tetragonal tantalum nitride (110) surface (space group I4_1md, No. 109), 9.2 Å thin film; HSE; ionization potential (IP) 3.18 eV
trigonal LiLuSTe (11-20) surface (space group P3m1, No. 156), 12.2 Å thin film; GGA-PBEsol; ionization potential (IP) 5.08 eV
orthorhombic O3PdRa2 (001) surface (space group Immm, No. 71), 13.5 Å thin film; r²SCAN; ionization potential (IP) 2.08 eV
rhombohedral potassium calcium bromide (10-11) surface (space group R-3, No. 148), 12.5 Å thin film; HSE12; ionization potential (IP) 7.22 eV
monoclinic Cs2NaO4V (010) surface (space group P2_1/m, No. 11), 9.2 Å thin film; GGA-PBEsol; ionization potential (IP) 5.29 eV
orthorhombic AsBa4Br5 (100) surface (space group Immm, No. 71), 9.7 Å thin film; DFT-LDA; ionization potential (IP) 3.17 eV
Ag2TeS3 (space group Cc), (010) surface, 5.7 Å film; r²SCAN; ionization potential (IP) 5.52 eV
Ga2HgSe2, (010)-oriented film, ~9 Å slab cut parallel to {11-20} of the hexagonal parent structure, with S occupying the outermost Se sites; TASK; ionization potential (IP) 5.35 eV
monoclinic AsCaZn (010) surface (space group C2/m, No. 12), 8.4 Å thin film; r²SCAN+rVV10; ionization potential (IP) 3.40 eV
MnTa2F12 (space group P-1), sheet, 1 layer; r²SCAN+rVV10; ionization potential (IP) 7.42 eV
MgHgO2 (space group C2/c), (001) surface, 10.7 Å film; GGA-PBEsol; ionization potential (IP) 5.89 eV
Zr2TiPdTe8, sheet; OFR2; ionization potential (IP) 4.72 eV
orthorhombic S4SnZr (110) surface (space group Imma, No. 74), 10.3 Å thin film; rSCAN; ionization potential (IP) 6.49 eV
rhombohedral CuK5Sb2 (10-10) surface (space group R-3m, No. 166), 5.1 Å thin film; r²SCAN; ionization potential (IP) 1.83 eV
monoclinic Pt3S3Se5V (space group Cm, No. 8), free-standing 2D crystal, number of layers: 2; rVV10 (remark: doubtful); ionization potential (IP) 5.41 eV
orthorhombic GeS (space group Pnma), sheet, 4 layers; MS2; ionization potential (IP) 4.96 eV [measured: GeS (orthorhombic (GeS-type, Pnma)): ionisation energy 5.7 eV (photoemission)]
tetragonal Br2LiRb (001) surface (space group P4/nmm, No. 129), 9.6 Å thin film; HSE; ionization potential (IP) 6.44 eV
monoclinic AuBaScTe3 (001) surface (space group P2_1/m, No. 11), 9.6 Å thin film; GGA-PBEsol; ionization potential (IP) 4.81 eV
Pb4SnS3Se2 (space group Cm), (010) surface, 4.2 Å film; HSE; ionization potential (IP) 5.14 eV
orthorhombic zirconium tetrafluoride (space group Ccce, No. 68), free-standing 2D crystal, number of layers: 2; AM05; ionization potential (IP) 9.75 eV
monoclinic GeSi5 (001) surface (space group P2/c, No. 13), 12.3 Å thick hydrogen-passivated film; GGA-PBEsol; ionization potential (IP) 4.99 eV
tetragonal F4In2Pb (space group I4/mmm, No. 139), free-standing 2D crystal, 1-layer slab; DFT-LDA; ionization potential (IP) 5.43 eV
orthorhombic Ag2Se3Sn (010) surface (space group Imm2, No. 44), 18.9 Å thin film; HSE; ionization potential (IP) 5.47 eV
lanthanum bromide, (0001)-oriented film, around 11 Å in thickness; GGA-PBEsol; ionization potential (IP) 6.43 eV
cubic GaMgSc (110) surface (space group F-43m, No. 216), 9.0 Å thin film; r²SCAN; ionization potential (IP) 4.00 eV
Ga2N5Sc3, (001)-oriented film, around 8 Å thick, {110} surface in the parent cubic setting; HSE; ionization potential (IP) 3.26 eV
tetragonal AgCu2PSe4 (100) surface (space group I-42m, No. 121), 8.6 Å thin film; r²SCAN; ionization potential (IP) 5.34 eV
hexagonal AsBiNa6 (11-20) surface (space group P-6m2, No. 187), 13.1 Å thin film; r²SCAN; ionization potential (IP) 3.57 eV
monoclinic Se3Ti2 (010) surface (space group P2_1/m, No. 11), 7.0 Å thin film; r²SCAN; ionization potential (IP) 5.00 eV
triclinic AgO6V2 (110) surface (space group P-1, No. 2), 9.9 Å thin film; GGA-PBEsol; ionization potential (IP) 6.63 eV
trigonal calcium nitride (10-11) surface (space group P-3m1, No. 164), 8.9 Å thin film; HSE; ionization potential (IP) 2.81 eV
trigonal As2NaPb2Rb (11-20) surface (space group P3m1, No. 156), 10.7 Å thin film; MS1; ionization potential (IP) 3.40 eV